Computed values

silver metasilicate (Ag2SiO3) (space group P2_12_12_1) was studied in r2SCANh, where its calculated band gap equals 1.85 eV. Fe7Co (space group Im-3m) was studied in DFT (r2SCAN), where its minimum swap energy ΔE_swap over pairs of unlike atoms equals -0.07 eV. Within DFT (r2SCAN), Sr3IrZn3 (space group C2/m) is found to have a mass per unit volume of 5.72 g/cm3, an E_hull (compound itself excluded from the hull) of 19 meV/atom, an E_coh of 2.70 eV/atom and a DOS at EF of 0.58 per eV per atom. orthorhombic lanthanum chromium oxide was studied in r2SCAN+U, where its modulus of rigidity equals 99 GPa and its E-modulus equals 252 GPa. Sc6SeS5 (space group C2/m) was studied in DFT (r2SCAN), where its modulus of rigidity equals 55 GPa and its E-modulus equals 139 GPa. Ca2PtO4 (space group Cmmm) was studied in DFT (r2SCAN), where its mean atomic volume equals 14.4 Å³/atom. Within hybrid DFT (HSE06), rhombohedral BiAlO3 is found to have an E_f of -2.08 eV/atom. Within HSEsol, SrNb2O4 (space group Pbcm) is found to have an E_f of -2.86 eV/atom. Sr3In2O6 (space group I4/mmm) was studied in hybrid DFT (HSE06), where its E_f equals -2.21 eV/atom. The (10-10) facet of Sc2MnNi3 (space group P6_3/mmc) was studied in DFT (r2SCAN), where its γ_surf equals 1.91 J m-2. The (011) facet of tetrafluorobenzoquinone (C6O2F4) (space group P2_1/c) was studied in r2SCAN+rVV10, where its γ_surf equals 0.18 J m-2. Within DFT (r2SCAN), Mn2Co2GeSi (space group Pmc2_1) is found to have a crystal elongation from the Wulff construction of 1.139, a Wulff shape flatness of 1.05, a surface area fraction of the dominant form on the equilibrium crystal shape of 29 %, an area-weighted mean surface energy from the Wulff construction of 1.81 J m-2, a nanoparticle formation energy (size 5 nm) of -0.164 eV/atom and an equilibrium crystal shape (ECS) sphericity Ψ of 0.95. The (20-1) facet of Li3YPt2 (space group C2/m) was studied in DFT (r2SCAN), where its vacuum work function equals 2.66 eV. Within DFT (r2SCAN), Zr6PtGa (space group Pm-3) is found to have a mass per unit volume of 8.27 g/cm3, an E_hull (compound itself excluded from the hull) of 42 meV/atom, an E_coh of 5.80 eV/atom and a DOS at EF of 1.13 per eV per atom. Gd3Sc2Al3O12 (space group P1) was studied in hybrid DFT (HSE06), where its calculated band gap equals 6.20 eV. Within DFT (r2SCAN), CuCd2GaS4 (space group I-42m) is found to have a mass per unit volume of 4.63 g/cm3, an E_hull (compound itself excluded from the hull) of 26 meV/atom and an E_coh of 3.32 eV/atom. Within r2SCAN+rVV10, Sr3In3Al (space group C2/m) is found to have a K0 of 36 GPa. The (001) facet of Ag2HgGeTeSe3 (space group Cm) was studied in the study of adsorption in HSE06+D4 (starting from r2SCAN+rVV10's structures) (remark: on one of two sides that nearly tie), where its energy of adsorption of sulfur from D4-corrected HSE06 equals 0.90 eV and its difference in adsorption energies ΔE_ads(O) − ΔE_ads(S) from D4-corrected HSE06 equals 0.797 eV. Within hybrid DFT (HSE06), SnGe4Te4S (space group R3m) is found to have a calculated band gap of 0.74 eV. Within BEEF-vdW, on RPBE's structures, the (001) facet of Sr4Pd3Ge (space group Pmm2) is found to have a ΔE_ads of H* (DFT, BEEF-vdW) of -0.32 eV, a ΔE_CO* (BEEF-vdW) of -1.30 eV and a difference in adsorption energies (H minus CO) at the BEEF-vdW level of 0.98 eV. CaLa2Bi2 (space group I4/mmm) was studied in r2SCAN+rVV10, where its modulus of rigidity equals 26 GPa and its E-modulus equals 65 GPa. Within hybrid DFT (HSE06), KAg3TiTe4 (space group P-43m) is found to have a calculated band gap of 2.00 eV. zircon-type lutetium orthoarsenate was studied in hybrid DFT (HSE06), where its net spin moment equals 0.00 μ_B/atom. Within DFT (r2SCAN), Fe5IrSi2 (space group P-4m2) is found to have a crystal elongation from the Wulff construction of 1.026, a Wulff shape flatness of 1, an area-weighted mean surface energy from the Wulff construction of 2.16 J m-2, a nanoparticle formation energy (size 5 nm) of -0.100 eV/atom and an equilibrium crystal shape (ECS) sphericity Ψ of 0.95. Ca3Fe4V6O24 (space group P-1) was studied in DFT (r2SCAN), where its net spin moment equals 0.00 μ_B/atom. In2VTe4 (space group P-3m1) was studied in r2SCAN+rVV10, where its E_f equals -0.49 eV/atom. Al2S3 (space group R-3c) was studied in GW (G0W0@r2SCAN), where its calculated band gap equals 3.86 eV. In experiments on Al2S3 (P61), the band gap is 4.1 eV. CuMgInTe3 (space group Cm) was studied in r2SCAN+rVV10, where its mean atomic volume equals 31.0 Å³/atom. Cu9Al4 (space group P-43m) was studied in DFT (r2SCAN), where its mass per unit volume equals 7.04 g/cm3, its E_hull (compound itself excluded from the hull) equals -14 meV/atom, its E_coh equals 4.03 eV/atom and its DOS at EF equals 0.22 per eV per atom. When it is measured, the density is 6.85 g/cm³ (γ). Within r2SCAN+U with independent particles and HSE06's gap, at long wavelengths, olivine-type CaMnGeO4 (gap: HSE06, wavelength: 589, thickness: 500) is found to have a zero-frequency IPA refractive index n(0) of 1.78 and a zero-frequency birefringence at the independent-particle level of 0.058. Ba3InAs3 (space group Pnma) was studied in r2SCAN+rVV10, where its mean atomic volume equals 33.3 Å³/atom. In experiments on it, the volume is 32.86 Å³/atom (diffraction). Sm3GaO6 (space group Cmc2_1) was studied in DFT (r2SCAN), where its mass per unit volume equals 7.19 g/cm3 and its E_hull (compound itself excluded from the hull) equals -17 meV/atom.